Simulation summary

rVV10 predicts that solid hydrogen peroxide (HO) (P41212) (+0.8% biaxial strain in the (110) plane) has a calculated smallest direct gap of 4.332 eV.
TASK gives GaAl3PSb3 (Pm) (on the lattice of GaAl3PAs3) a calculated smallest direct gap of 1.054 eV.
rVV10 predicts that ZrSn2S5Se (P3m1) (on the lattice of TiSn2S5Se) has a calculated smallest direct gap of 1.048 eV.
r²SCAN gives SiS2 (Pna21) (-0.75% biaxial strain in the (001) plane) a calculated smallest direct gap of 3.628 eV.
LMBJ gives CsZnAs (P4/nmm) a calculated smallest direct gap of 0.593 eV.
HSE06+D3 predicts that AlS (P63/mmc) (at 3 GPa) has a calculated smallest direct gap of 3.097 eV.
HSE06 predicts that Rb2SrCdCl6 (Fm-3m) has a calculated smallest direct gap of 5.618 eV.
SCAN+rVV10 predicts that Rb2AsF5 (I4mm) has a calculated smallest direct gap of 5.582 eV.
evGW0@r²SCAN predicts that ScPO4 (P21/c) (on the lattice of ScSbO4) has a calculated smallest direct gap of 4.519 eV.
PBEsol gives Mg2Cd3SSe4 (Imm2) a calculated smallest direct gap of 1.264 eV.
PBE0 predicts that ScGa2AlN4 (P-4m2) (-1% biaxial strain in the (110) plane) has a calculated smallest direct gap of 4.575 eV.
HSE06 predicts that AgHg2InSe4 (I-42m) has a calculated smallest direct gap of 0.350 eV and a hole conductivity effective mass (directional harmonic mean) of 0.108 m0.
r²SCAN+D3(BJ) gives NaBaLaCl6 (P3) (on the lattice of NaBaLaBr6) a calculated smallest direct gap of 4.066 eV.
HSE06 gives In3GaSbAs3 (R3m) a calculated smallest direct gap of 0.297 eV.
HSE06+D3 predicts that CaSeS (Cmcm) has a calculated smallest direct gap of 1.712 eV.
DD-RSH-CAM predicts that Ti2Sn3C5 (R3m) has a calculated smallest direct gap of 2.362 eV.
HSE06 gives CsSiTe3 (P-1) a calculated smallest direct gap of 1.967 eV.
DSH gives AuInTe2 (P1) (+1.6% biaxial strain in the (001) plane) a calculated smallest direct gap of 1.596 eV.
DD-r²SCANH predicts that SrO2 (Immm) (+2% uniaxial strain along [100], other dimensions held) has a calculated smallest direct gap of 6.171 eV.
DD-r²SCANH predicts that HF (Cmc21) (at 1 GPa) has a calculated smallest direct gap of 15.27 eV.
Experiment gives BeO (P63mc) a band gap of 10.6 eV. HSE06 predicts that BeO (P42/mnm) has a calculated smallest direct gap of 9.136 eV.
In experiments on AgInSe2 (chalcopyrite, I-42d), the band gap is 1.22 eV (13 K, optical absorption). HISS predicts that CuAu-ordered AgInSe2 (P-4m2) has a calculated smallest direct gap of 1.190 eV and a hole conductivity effective mass (directional harmonic mean) of 0.284 m0.
PBE0+SOC predicts that ZnGeO3 (Amm2) has a calculated smallest direct gap of 4.114 eV.
HSE06 predicts that CaZr2TeO8 (Cmmm) (-1.5% biaxial strain in the (001) plane) has a calculated smallest direct gap of 4.609 eV, a strain energy per atom of 6.017 meV per atom and an average of the two in-plane principal stresses (tension taken as positive) of -5.130 GPa.
TASK gives MgLi2SnTe4 (I-4) (at 1 GPa) a calculated smallest direct gap of 2.348 eV.
PBEsol predicts that FrCsAgScCl6 (F-43m) has a calculated smallest direct gap of 3.185 eV.
HSE06 predicts that NaLi2BiBr6 (R-3) (+2.25% biaxial strain in the (0001) plane) has a calculated smallest direct gap of 4.264 eV.
RS-DDH gives As2SO6 (C2/c) a calculated smallest direct gap of 6.444 eV.
LDA gives C4F12P2 (P-1) (at 1.5 GPa) a calculated smallest direct gap of 3.963 eV.
TASK predicts that WN2 (P-6m2) (+2.4% biaxial strain in the (10-10) plane, other dimensions held) has a calculated smallest direct gap of 1.342 eV.
WC predicts that Ba2LaNbO6 (R-3) (+1.6% biaxial strain in the (0001) plane) has a calculated smallest direct gap of 3.206 eV.
Experiment gives ScVO4 (I41/amd) at ambient pressure an optical gap of 3.49 eV (77 K, lowest band of the luminescence excitation spectrum). HSEsol predicts that ScVO4 (P2/c) (at 6 GPa) has a calculated smallest direct gap of 3.570 eV.